When CoNiSi4 (R-3m) (+1.5% uniaxial strain along [0001]) is calculated with GFN1-xTB (tight binding), the strain energy is 1.119 meV/atom and the uniaxial stress (tension positive) is 1.618 GPa.
When orthorhombic BaPbO3 (barium plumbate) (Imma, No. 74) (uniaxial strain ∥ [100]: -1%) is calculated with LDA, the cell volume per atom is 15.4 Å³ per atom. Experiment gives unstrained BaPbO3 (Imma) a volume of 15.44 Å³/atom (diffraction).
We ran r²SCAN+D3(BJ)-ATM on monoclinic Au2In2SeS3 (C2, No. 5) (remark: doubtful) and found that its directional harmonic mean hole mass ⟨1/m_h*⟩⁻¹ is 1.004 m0.
We ran PBE0 on tetragonal Pb5S2Se2Te (I4mm, No. 107) (ordered, space group I4mm, 60% unlike pairs) and found that its calculated bandgap energy is 1.31 eV.